Calculated properties

At the vdW-DF3-opt2 level, BaCaNi$_2$Si$_2$ (space group No. 99) shows an atomic volume of 22.1 Å³/atom. In the lab, WNi4 (I4/m) shows a volume of 11.67 Å³/atom (diffraction). At the MACE-MPA-0 (machine-learned potential) level, D1a WNi$_4$ shows an atomic volume of 11.8 Å³/atom. At the HSE06 level, Ag2ZnPbTe4 (space group I-42m) shows an atomic volume of 33.2 Å³/atom. According to PBEsol, Pb$_2$AlTaO$_6$ (space group No. 225) has an atomic volume of 12.0 Å³/atom. According to PET-OMAD-S (machine-learned potential), ordered In$_{0.5}$Ga$_{0.5}$P (space group No. 156) (-0.75% uniaxial strain along [1-100]) has an atomic volume of 22.7 Å³/atom. At the HISS+SOC level, BeGaAlTe$_4$ (space group No. 82) (+1.6% biaxial strain in the (001) plane) shows an atomic volume of 29.1 Å³/atom. According to r2SCAN, Li$_2$CdSiSe$_2$Te$_2$ (space group No. 42) has an atomic volume of 27.1 Å³/atom. At the HSE06 level, ScInSnAl (space group No. 2) shows an atomic volume of 21.4 Å³/atom. As measured, MgI2 (P-3m1) has a volume of 34.18 Å³/atom (150 K, diffraction). At the PET-OMAD-S+D3(BJ) (machine-learned potential) level, MgI2 (space group P63mc) shows an atomic volume of 31.0 Å³/atom. At the PBEsol level, TaNbMo$_2$C$_3$ (space group No. 160) shows an atomic volume of 11.6 Å³/atom. According to PBEsol, LaYRu$_2$Co$_2$B$_4$ (space group No. 21) has an atomic volume of 13.5 Å³/atom. According to PBEsol, Mg$_2$CdS$_3$ (space group No. 9) has an atomic volume of 23.2 Å³/atom. According to LDA, ordered Na$_{0.5}$Li$_{0.5}$S (space group No. 187) (remark: doubtful: this method may have relaxed the cell to another structure than the given one) has an atomic volume of 18.6 Å³/atom. At the PBEsol level, Mg$_2$ZnO$_3$ (space group No. 12) shows an atomic volume of 9.5 Å³/atom. At the MS0 level, Hf2TiO6 (space group C2/m) shows an atomic volume of 13.5 Å³/atom. At the PBEsol level, LuMgTi$_4$Co$_6$ (space group No. 139) shows an atomic volume of 13.4 Å³/atom. According to PET-MAD-S 1.6 (machine-learned potential), WInO$_4$ (space group No. 65) (+3% biaxial strain in the (001) plane) has an atomic volume of 12.4 Å³/atom. According to PET-OMat-S (machine-learned potential), MgYNi2Bi2 (space group P-3m1) has an atomic volume of 20.5 Å³/atom. At the rigid-ion Morse (force field) level, ordered Mg$_{0.6}$Zn$_{0.4}$O (space group No. 166) (+1.6% biaxial strain in the (0001) plane) shows an atomic volume of 9.5 Å³/atom. At the r2SCAN level, Ga$_2$Al$_2$PSb$_3$ (space group No. 8) shows an atomic volume of 26.7 Å³/atom. According to r2SCAN, Sr$_2$ScNbO$_6$ (space group No. 225) has an atomic volume of 13.3 Å³/atom. At the PBEsol level, V-phase Sc$_2$AlSi$_2$ shows an atomic volume of 17.0 Å³/atom. At the PBEsol level, In4GeS3 (space group I4/mmm) shows an atomic volume of 21.6 Å³/atom. At the MS-B86bl level, TiPd7 (space group Fm-3m) shows an atomic volume of 14.8 Å³/atom. At the HSE06 level, Y$_2$CSe (space group No. 194) shows an atomic volume of 20.2 Å³/atom. According to HSE06, Li$_2$BeSiTe$_4$ (space group No. 82) (at 6 GPa) has an atomic volume of 23.8 Å³/atom. According to r2SCAN, Al$_6$GaSb$_3$As$_4$ (space group No. 160) has an atomic volume of 25.6 Å³/atom. According to r2SCAN, NaLi$_2$Se$_3$S$_6$ (space group No. 44) has an atomic volume of 22.2 Å³/atom. According to PET-OMat-S (machine-learned potential), TaAl$_2$ (space group No. 123) has an atomic volume of 21.6 Å³/atom. At the r2SCAN level, TaAg$_3$ (space group No. 187) shows an atomic volume of 17.4 Å³/atom. According to PBEsol, GaAlInB$_2$N$_5$ (space group No. 8) (-2.4% biaxial strain in the (001) plane) has an atomic volume of 9.1 Å³/atom. At the PBEsol level, LaMn2Ge2N (space group Cmmm) (+1% biaxial strain in the (001) plane) shows an atomic volume of 14.9 Å³/atom.